{"formula": "tin(IV) oxide", "sg": "P6_222", "xc": "vdW-DF-cx", "computed smallest direct gap [eV]": 1.644, "expt.": "SnO2 (P42/mnm): band gap = 3.54 eV"}
{"formula": "Cs4HfSnI12", "sg": "R-3m", "xc": "HSE06@PBE", "computed smallest direct gap [eV]": 1.342}
{"formula": "In2GaAlN4", "sg": "I-4", "case": "+1.5% biaxial strain parallel to (001)", "xc": "GLLB-SC", "computed smallest direct gap [eV]": 1.848}
{"formula": "CuAu-ordered Ga0.5Al0.5N", "case": "ε_[001] = -1%, uniaxial", "xc": "HSE", "computed smallest direct gap [eV]": 4.173}
{"formula": "SnGeBi4Se4Te4", "case": "sheet", "xc": "HSE06@PBE", "remark": "doubtful: the step to a band edge, which was taken from another method's bands, may not hold here", "computed smallest direct gap [eV]": 0.522}
{"formula": "Pb3STe2", "sg": "I4/mmm", "xc": "GGA-PBEsol", "computed smallest direct gap [eV]": 0.299}
{"formula": "ScInN2", "sg": "P-4m2", "xc": "GGA-PBE", "computed smallest direct gap [eV]": 1.845}
{"formula": "BiGaO3", "sg": "R3c", "xc": "r²SCAN", "computed smallest direct gap [eV]": 3.745}
{"formula": "Na3CuI4", "sg": "R-3m", "case": "at 0.5 GPa", "xc": "HSEsol", "computed smallest direct gap [eV]": 3.295}
{"formula": "hexagonal BaTiO3", "sg": "P63/mmc", "case": "-2% uniaxial strain along [0001]", "xc": "GGA-PBE", "computed smallest direct gap [eV]": 1.759, "expt.": "unstrained BaTiO3 (tetragonal, P4mm): smallest direct gap = 3.05 eV (single crystal, 298 K, from k^2 extrapolation, optical absorption edge)"}
{"formula": "MgIn2HfO6", "sg": "P-3m1", "case": "+2.25% uniaxial strain along [11-20]", "xc": "HSE06@PBE", "computed smallest direct gap [eV]": 2.977}
{"formula": "yavapaiite-type BaGeP2O8", "sg": "C2/m", "xc": "HSEsol", "computed smallest direct gap [eV]": 6.475}
{"formula": "ordered SiS0.25Se1.75", "sg": "C2", "xc": "HSE06@PBE", "computed smallest direct gap [eV]": 3.523}
{"formula": "NaSb2NbO6", "sg": "P4mm", "xc": "GGA-PBE", "computed smallest direct gap [eV]": 1.304}
{"formula": "ZrTiN2O", "sg": "Cc", "case": "-1% biaxial strain in the (001) plane", "xc": "HSE06+D3(BJ)-ATM", "computed smallest direct gap [eV]": 3.016}
{"formula": "Hf2PdPtGeSi", "sg": "Pmm2", "xc": "PBE0", "computed smallest direct gap [eV]": 1.837}
{"formula": "ordered In0.5Al0.5P", "sg": "P-4m2", "case": "-1% biaxial strain parallel to (001)", "xc": "WC", "computed smallest direct gap [eV]": 1.334, "expt.": "In0.5Al0.5P (alloy, F-43m): smallest direct gap = 2.61 eV (film, 6e+17 carriers per cm³, p-type cladding layer in laser structure, photoreflectance)"}
{"formula": "yttrium sesquioxide", "sg": "P-3m1", "case": "lattice fixed to that of La2O3", "xc": "GW (G₀W₀@PBE)", "computed smallest direct gap [eV]": 4.819, "expt.": "unstrained Y2O3 (cubic, Ia-3): band gap = 5.6 eV"}
{"formula": "LaSc2S4Cl", "sg": "P4/mmm", "xc": "HSE", "computed smallest direct gap [eV]": 1.525}
{"formula": "GeSi6", "sg": "R3m", "case": "+2% biaxial strain in the (0001) plane", "xc": "HSE", "computed smallest direct gap [eV]": 1.494}
{"formula": "Li3AgCl3Br", "sg": "I4mm", "case": "+1% uniaxial strain along [110]", "xc": "HSE06@PBE", "computed smallest direct gap [eV]": 4.788}
{"formula": "ordered Ga0.25Al0.75N", "sg": "P3m1", "xc": "GGA-PBE", "computed smallest direct gap [eV]": 3.099, "expt.": "Ga0.25Al0.75N (alloy, wurtzite, P63mc): band gap = 5.25 eV (film, 300 K, deep-UV photoluminescence)"}
{"formula": "ordered W0.5Mo0.5S2", "sg": "Pm", "case": "+0.5% biaxial strain parallel to (001)", "xc": "HSE06@PBE", "computed smallest direct gap [eV]": 2.114, "expt.": "unstrained W0.5Mo0.5S2 (alloy, P63/mmc): smallest direct gap = 1.92 eV (80 K, reflectance)"}
{"formula": "indium(II) telluride", "case": "free-standing 2D crystal", "xc": "HSE06@PBE", "computed smallest direct gap [eV]": 2.348}
{"formula": "molybdic anhydride", "case": "free-standing 2D crystal, +1.5% in-plane biaxial strain", "xc": "PBE0@PBE", "computed smallest direct gap [eV]": 5.086}
{"formula": "ordered Hf0.5Zr0.5O2", "sg": "Pc", "xc": "LDA", "computed smallest direct gap [eV]": 4.106}
{"formula": "Pb2BiNbO6", "sg": "Pmm2", "xc": "r²SCAN+rVV10", "computed smallest direct gap [eV]": 1.793}
{"formula": "ordered GaP0.5As0.5", "sg": "Cmm2", "case": "ε_[100] = -1%, uniaxial", "xc": "GGA-PBE", "computed smallest direct gap [eV]": 1.174, "expt.": "GaP0.5As0.5 (alloy, F-43m): smallest direct gap = 2.04 eV (polycrystal, 1e+17 carriers per cm³, 300 K, electroreflectance)"}
{"formula": "PbBPF10", "sg": "P-62m", "case": "on the lattice of BaBPF10", "xc": "GGA-PBE", "computed smallest direct gap [eV]": 5.418}
{"formula": "B4 magnesium monoxide", "case": "+1.5% [11-20]/[1-100] shear strain", "xc": "PW91", "computed smallest direct gap [eV]": 3.524, "expt.": "unstrained MgO (rock-salt, Fm-3m): band gap = 7.8 eV (approximate)"}
{"formula": "t-zirconium(IV) oxide", "case": "at 7.5 GPa", "xc": "HSE06@PBE", "computed smallest direct gap [eV]": 6.235, "expt.": "ZrO2 (tetragonal, P42/nmc): smallest direct gap = 5.87 eV (film, nanostructure, 5 nm layers in Al2O3 nanolaminate, Al2O3 absorption subtracted, optical transmission and reflection)"}
{"formula": "ordered BaSe0.5S0.5", "sg": "P4/mmm", "case": "+2.4% biaxial strain parallel to (001)", "xc": "GGA-PBEsol", "computed smallest direct gap [eV]": 1.860}